We ran PBEsol on ZrTaNb4N6 (space group P3m1) (-0.75% biaxial strain in the (0001) plane) and found that its out-of-plane strain ε$_{⊥}$ for the (0001) orientation is 0.389 %. When ordered Hg$_{0.5}$Zn$_{0.5}$Te (space group R3m) (under biaxial strain of +1.2% in the (0001) plane) is calculated with PBEsol, the frequency of the lowest Γ-point optical mode (negative values denote imaginary frequencies) is 25.22 cm^-1. When Re1 Se8 Ta1 W2 (space group Pmm2) (+1.6% [001] uniaxial strain, lateral dimensions fixed) is calculated with PBE+D3(BJ), the total magnetic moment per atom is 0.01 μB/atom. We ran LAK on Al1 Ti1 W1 (space group Fmm2) and found that its average DOS within approximately ±0.2 eV of the Fermi level is 0.718 states/eV per atom. When NbVN2 (space group P-62m) is calculated with PET-OMAD-S (machine-learned potential), the formation enthalpy is -1.33 eV atom⁻¹. When a sheet of InAl2GaSe6 (+2.4% biaxial strain in its plane) is calculated with PBE+D3(BJ) (remark: doubtful), the electron effective mass is 0.20 mₑ. We ran PBE+U on fluorite TiO2 (space group Fm-3m) and found that its electron effective mass is 0.86 mₑ. In the lab, TiO2 (anatase, I41/amd) shows an electron mass of 1 m_e (approximate). When BaSrTi2O6 (space group Pm) (-3% uniaxial strain along [100]) is calculated with HSE06, the calculated direct band gap is 3.881 eV. When BaSrTi2O6 (alloy, Pm-3m) is measured, the smallest direct gap is 3.96 eV (film, optical transmittance). We ran PBE on Lu1 O8 Si2 Ta1 (space group I-4) (under biaxial strain of -1.2% in the (001) plane) and found that its calculated bandgap energy is 3.49 eV. When ordered CsPbCl$_{1.5}$I$_{0.5}$Br (space group Pmm2) (under biaxial strain of -1% in the (001) plane) is calculated with PET-MAD-S 1.6 (machine-learned potential), the strain-induced change in total energy is 1.187 meV per atom and the average in-plane stress (σ$_{xx}$ + σ$_{yy}$)/2 (tensile > 0) is -0.467 GPa. When ordered Ba$_{0.5}$Sr$_{0.5}$ZrO$_{3}$ (space group P4/mmm) (+3% biaxial strain parallel to (001), zero out-of-plane strain) is calculated with PBEsol, the electron effective mass is 0.51 mₑ. When S1 Se2 Te3 Zn6 (space group P3m1) is calculated with r2SCAN, the mean atomic volume is 25.0 Å³/atom. When ordered Mg$_{0.25}$Zn$_{0.75}$O (space group P3m1) is calculated with r2SCAN+D4, the calculated bandgap energy is 1.66 eV. Experiment gives Mg0.25Zn0.75O (alloy, P63mc) a band gap of 3.83 eV (film, optical absorption). We ran PBE+U on F6 Ga1 K1 Mn1 (space group Imma) and found that its mean atomic volume is 16.4 Å³/atom. We ran HSE06@PBE on CdSiO3 (space group C2/m) and found that its calculated direct band gap is 3.883 eV. In experiments on CdSiO3 (P21/c), the band gap is 5.1 eV (powder, 10 K, synchrotron UV-VUV luminescence excitation edge). When Ba1 O6 Pb1 Ti2 (space group Pm) (under biaxial strain of -1.5% in the (001) plane) is calculated with PBE, the harmonic mean of the directional hole effective masses is 0.612 mₑ.